Simulation summary

| Crystal | Space group | experimental value | Functional | Result |
|---|---|---|---|---|
| tetragonal AlZn2Zr | #123 | - | r2SCAN | net magnetization 0.00 μB/atom |
| (001) tetragonal HfGeTe surface | #129 | - | r2SCAN+rVV10 | work function 4.83 eV |
| (110) cubic Be2Pt surface | #227 | - | PBE | work function 4.72 eV |
| CaIrO3-type MgNaF3 | - | MgNaF3 (Pnma): formation enthalpy = -1716 kJ/mol, or -3.557 eV/atom (298 K) | r2SCAN | formation energy per atom -3.48 eV/atom |